We ran DFT (PBEsol) on polar orthorhombic hafnium dioxide [No. 29] (uniaxial [100] strain of +2%) (remark: without LO-TO splitting) and found that its highest zone-center phonon frequency is 733 cm-1. As measured, unstrained HfO2 (P21/c) has a highest zone-centre phonon of 773 cm⁻¹ (Raman scattering).